Computed values

* ordered Ga0.75Al0.25 (Pm-3m): r2SCAN V/N 17.1 Å³ per atom
* Sn2BO3Cl (P321): r2SCAN+rVV10 V/N 17.7 Å³ per atom
* Pt-Cd-In compound PtCdIn (F-43m): r2SCAN hyperbolic bandwidth 0.00 eV, chroma 22, CIELAB lightness 90, a* (redness/greenness) -3, b* (yellowness/blueness) 21, minimum plasma energy over polarizations 7.74 eV
* LaCBr (C2/m): r2SCAN ω_p,mid/ω_p,min 9.8
* NaCuH3 (sodium copper hydride) (I4/mmm): r2SCAN density 3.57 g/cm^3, cohesive energy E_c 2.48 eV per atom, density of states at the Fermi energy 0.107 per eV per atom
* TaPtTe5 (tantalum platinum telluride) (Cmcm): r2SCAN+rVV10 magnetization M 0.00 μB/atom
* La2OSeF2 (R-3m): r2SCAN+rVV10 V/N 18.3 Å³ per atom
* KLaTi2O6 (Amm2): r2SCAN theoretical energy gap 2.35 eV
* Li-Pt-Bi compound Li5PtBi2 (P-4m2): r2SCAN theoretical energy gap 0.00 eV
* BeSc2S4 (beryllium scandium sulfide) (P-3m1): r2SCAN magnetization M 0.00 μB/atom
* NaReN2 (sodium rhenium nitride) (P-6m2): r2SCAN magnetization M 0.00 μB/atom
* KCdSb (potassium cadmium antimonide) (P63/mmc): r2SCAN rate of energy dissipation of a hot electron by POP scattering 0.128 eV/ps, hot-electron effective mass 0.08 m₀, Fröhlich cooling rate of a hot hole 0.280 eV/ps, hot-hole effective mass 0.345 m₀, 1/ε_∞ − 1/ε_0 entering the cooling rate 0.0316
* Rb2Sr2W3O12 (rubidium strontium tungsten oxide) (R-3): r2SCAN E_form -2.56 eV per atom
* KGaSn2O6 (potassium gallium tin oxide) (C2/m): r2SCAN density 5.23 g/cm^3, signed distance to the hull of all other phases (positive above) 30 meV/atom, cohesive energy E_c 4.64 eV per atom
* NaAgY2S4 (sodium silver yttrium sulfide) (Imma): r2SCAN conduction-band density of states effective mass 0.752 m₀, lightest principal electron mass 0.614 m₀, electron effective mass in the heaviest direction 0.75 m₀, vertical energy gap from the conduction band edge to the next band up 0.03 eV, hole DOS mass 1.501 m₀, m_h* along the lightest direction 0.45 m₀
* Cs-K compound CsK2 (P6/mmm): r2SCAN V/N 91.2 Å³ per atom; vs expt.: CsK2 (P63/mmc): volume 87.50 Å³/atom (diffraction)
* RbK4AgSb2 (rubidium potassium silver antimonide) (R-3m): a learned potential, Reuss's bound at 300 K, on a structure that the potential relaxed and DFT didn't Reuss bulk modulus at 300 K from a machine-learning interatomic potential 14.9 GPa
* FrLaO2 (I-42d): r2SCAN density 6.04 g/cm^3, signed distance to the hull of all other phases (positive above) 79 meV/atom
* LiCl (lithium chloride) (P63/mmc): r2SCAN V/N 19.6 Å³ per atom; vs expt.: LiCl (Fm-3m): volume 17.00 Å³/atom (diffraction)
* CsLuMgS3 (cesium lutetium magnesium sulfide) (Cmcm): the Bethe-Salpeter equation (on r2SCAN's bands) Bethe-Salpeter binding energy E_b of the first singlet exciton 0.516 eV, energy of the first bright exciton relative to the lowest singlet exciton 0.000 meV, energy of the first non-dark singlet exciton relative to the lowest singlet 0.000 meV, total oscillator strength of the lowest bright exciton 1.21 per nm³, oscillator strength of the first bright exciton along its strongest polarization direction 3.6 per nm³, exciton singlet–triplet splitting 113.1 meV
* Nb2MoGe (Ama2): r2SCAN E_form -0.34 eV per atom
* Li2RhH2 (I4/mmm): r2SCAN magnetization M 0.00 μB/atom
* Yb-Ag compound YbAg3 (Pm-3m): PBE theoretical energy gap 0.00 eV
* ZrTiAs (zirconium titanium arsenide) (I4/mmm): r2SCAN+rVV10 density 6.75 g/cm^3, signed distance to the hull of all other phases (positive above) -90 meV/atom, cohesive energy E_c 5.78 eV per atom, density of states at the Fermi energy 0.46 per eV per atom